hexagonal RbMgF3 (P63/mmc): calculated and measured properties

### Lattice constant a
| source | value | notes |
|---|---|---|
| GGA-PBEsol | 5.828 Å | calculated |
| expt. | 5.837 Å | 6-layer polytype, single crystal, 301 K, single-crystal X-ray diffraction |
| expt. | 5.857 Å | 6L hexagonal perovskite |

### Lattice constant c
| source | value | notes |
|---|---|---|
| GGA-PBEsol | 14.22 Å | calculated |
| expt. | 14.209 Å | 6-layer polytype, single crystal, 301 K, single-crystal X-ray diffraction |